Ca1 Ga1 Sn1 (P63/mmc) by r²SCAN -> Drude plasma energy 1.7 eV, root-mean-square Fermi velocity 0.55 ×10⁶ m/s, spin-summed density of states at the Fermi energy 0.09 per eV per atom, electron-phonon coupling parameter λep 0.10, λtr 0.10, λtr-weighted median phonon energy 11 meV
Ga1 Mg2 Rh4 Sn1 (P4/mmm) by r²SCAN -> Drude plasma energy 4.5 eV, root-mean-square Fermi velocity 0.70 ×10⁶ m/s, ω_log 18 meV, coupling-weighted RMS phonon energy 22 meV, Eliashberg function moment 2∫ω α²F(ω) dω 33 meV², phonon energy at which the cumulative electron-phonon coupling λ(ω) reaches half its total 19 meV
N5 Ti4 (I4/m) by r²SCAN -> Drude plasma energy 3.6 eV, root-mean-square Fermi velocity 0.47 ×10⁶ m/s, ω_log 21 meV, coupling-weighted RMS phonon energy 34 meV, Eliashberg function moment 2∫ω α²F(ω) dω 1200 meV², phonon energy at which the cumulative electron-phonon coupling λ(ω) reaches half its total 17 meV
Pt5 Sr1 (P6/mmm) by PBEsol + spin-orbit coupling -> plasma energy ħω_p along a 3.9 eV, ħω_p,c 4.5 eV
ordered Hf0.25Ti0.75N (Cmmm) by PBEsol + spin-orbit coupling -> plasma energy ħω_p along a 7.0 eV, plasma energy ħω_p in the b direction 7.2 eV, ħω_p,c 7.2 eV
ordered IrGa0.5Al0.5 (P4/mmm) by PBEsol + spin-orbit coupling -> Drude plasma energy 4.3 eV, root-mean-square Fermi velocity 0.63 ×10⁶ m/s, ω_log 9.5 meV, coupling-weighted RMS phonon energy 15 meV, Eliashberg function moment 2∫ω α²F(ω) dω 42 meV², phonon energy at which the cumulative electron-phonon coupling λ(ω) reaches half its total 12 meV
C1 Nb1 V2 (Cmcm) by r²SCAN -> Drude plasma energy 4.0 eV, root-mean-square Fermi velocity 0.42 ×10⁶ m/s, ω_log 31 meV, coupling-weighted RMS phonon energy 36 meV, Eliashberg function moment 2∫ω α²F(ω) dω 320 meV², phonon energy at which the cumulative electron-phonon coupling λ(ω) reaches half its total 32 meV
Al1 Hf3 N1 (Cmcm) by r²SCAN -> plasma energy ħω_p along a 5.7 eV, plasma energy ħω_p in the b direction 1.9 eV, ħω_p,c 3.4 eV
Al4 Sr1 (I4/mmm) by r²SCAN -> Drude plasma energy 4.4 eV, root-mean-square Fermi velocity 0.83 ×10⁶ m/s, spin-summed density of states at the Fermi energy 0.24 per eV per atom, electron-phonon coupling parameter λep 0.35, λtr 0.38, λtr-weighted median phonon energy 14 meV
Pd1 Rh2 Zn3 Zr3 (P-62m) by r²SCAN -> plasma energy ħω_p along a 2.9 eV, ħω_p,c 4.3 eV
B2 C1 Ni2 Y1 (I4/mmm) by r²SCAN -> Drude plasma energy 4.8 eV, root-mean-square Fermi velocity 0.38 ×10⁶ m/s, ω_log 26 meV, coupling-weighted RMS phonon energy 39 meV, Eliashberg function moment 2∫ω α²F(ω) dω 1200 meV², phonon energy at which the cumulative electron-phonon coupling λ(ω) reaches half its total 23 meV; vs measured: plasma energy 4.25 eV (reflectance and EELS)
NdPtAl (Pnma) by r²SCAN -> Drude plasma energy 3.3 eV, root-mean-square Fermi velocity 0.37 ×10⁶ m/s, spin-summed density of states at the Fermi energy 0.62 per eV per atom, electron-phonon coupling parameter λep 0.58, λtr 0.57, λtr-weighted median phonon energy 10 meV
NiAs-type CuSn by PBEsol + spin-orbit coupling -> plasma energy ħω_p along a 8.4 eV, ħω_p,c 7.5 eV
CaLaPt2 (Amm2) by PBEsol + spin-orbit coupling -> Drude plasma energy 4.0 eV, root-mean-square Fermi velocity 0.52 ×10⁶ m/s, ω_log 9.5 meV, coupling-weighted RMS phonon energy 12 meV, Eliashberg function moment 2∫ω α²F(ω) dω 37 meV², phonon energy at which the cumulative electron-phonon coupling λ(ω) reaches half its total 9.8 meV
NbW5 (Cmmm) by PBEsol + spin-orbit coupling -> Drude plasma energy 6.7 eV, root-mean-square Fermi velocity 0.83 ×10⁶ m/s, spin-summed density of states at the Fermi energy 0.39 per eV per atom, electron-phonon coupling parameter λep 0.21, λtr 0.20, λtr-weighted median phonon energy 21 meV
Ca1 Co1 Ir1 Si2 (I-4m2) by PBEsol + spin-orbit coupling -> Drude plasma energy 4.1 eV, root-mean-square Fermi velocity 0.55 ×10⁶ m/s, spin-summed density of states at the Fermi energy 0.33 per eV per atom, electron-phonon coupling parameter λep 0.20, λtr 0.20, λtr-weighted median phonon energy 23 meV
Mo1 V1 W1 (I4mm) by r²SCAN -> Drude plasma energy 6.9 eV, root-mean-square Fermi velocity 0.84 ×10⁶ m/s, ω_log 23 meV, coupling-weighted RMS phonon energy 26 meV, Eliashberg function moment 2∫ω α²F(ω) dω 130 meV², phonon energy at which the cumulative electron-phonon coupling λ(ω) reaches half its total 26 meV
Ca2 Ge3 Pt1 (P6/mmm) by PBEsol + spin-orbit coupling -> Drude plasma energy 2.9 eV, root-mean-square Fermi velocity 0.55 ×10⁶ m/s, ω_log 12 meV, coupling-weighted RMS phonon energy 16 meV, Eliashberg function moment 2∫ω α²F(ω) dω 73 meV², phonon energy at which the cumulative electron-phonon coupling λ(ω) reaches half its total 10 meV
Ba1 Pd5 (P6/mmm) by r²SCAN -> plasma energy ħω_p along a 3.8 eV, ħω_p,c 4.9 eV
Hf5 Si3 (P63/mcm) by r²SCAN -> Drude plasma energy 3.0 eV, root-mean-square Fermi velocity 0.43 ×10⁶ m/s, spin-summed density of states at the Fermi energy 0.35 per eV per atom, electron-phonon coupling parameter λep 0.28, λtr 0.30, λtr-weighted median phonon energy 14 meV
Co7 Pt1 (Fm-3m) by PBEsol -> plasma frequency of the majority-spin carriers 4.5 eV, majority-spin electronic density of states N_↑(EF) 0.15 per eV per atom, λep for majority-spin carriers 0.084, spin-resolved λtr for the majority channel 0.083, minority-spin plasma energy 4.2 eV, minority-spin density of states at the Fermi level 1.21 per eV per atom
La1 Mg2 Sb2 (P-3m1) by PBEsol + spin-orbit coupling -> plasma energy ħω_p along a 3.9 eV, ħω_p,c 1.1 eV
Bi1 Cu3 Se4 (I-42m) by r²SCAN -> plasma energy ħω_p along a 2.7 eV, ħω_p,c 2.4 eV
B2 C2 Lu1 (P4/mbm) by r²SCAN -> plasma energy ħω_p along a 5.3 eV, ħω_p,c 5.3 eV
CaAg2 (Imma) by r²SCAN -> plasma energy ħω_p along a 5.9 eV, plasma energy ħω_p in the b direction 4.8 eV, ħω_p,c 5.1 eV
Cu1 Ni1 Sc1 (Cmcm) by r²SCAN -> Drude plasma energy 4.3 eV, root-mean-square Fermi velocity 0.39 ×10⁶ m/s, spin-summed density of states at the Fermi energy 0.69 per eV per atom, electron-phonon coupling parameter λep 0.33, λtr 0.34, λtr-weighted median phonon energy 17 meV
MgNb3S6 (P6322) by r²SCAN -> plasma energy ħω_p along a 2.8 eV, ħω_p,c 1.5 eV
Mo3 P1 (I-42m) by r²SCAN -> plasma energy ħω_p along a 2.5 eV, ħω_p,c 3.0 eV
B3 Rh7 Zn5 (Pmma) by PBEsol -> Drude plasma energy 3.8 eV, root-mean-square Fermi velocity 0.47 ×10⁶ m/s, spin-summed density of states at the Fermi energy 0.30 per eV per atom, electron-phonon coupling parameter λep 0.21, λtr 0.21, λtr-weighted median phonon energy 17 meV
Ag1 Ca1 Mg1 (Pnma) by r²SCAN -> plasma energy ħω_p along a 4.7 eV, plasma energy ħω_p in the b direction 5.2 eV, ħω_p,c 4.3 eV
Al2 Pd5 Y1 (I4/mmm) by r²SCAN -> plasma energy ħω_p along a 4.4 eV, ħω_p,c 3.2 eV
Ga1 La1 Pd1 (Pnma) by r²SCAN -> plasma energy ħω_p along a 2.7 eV, plasma energy ħω_p in the b direction 3.0 eV, ħω_p,c 2.5 eV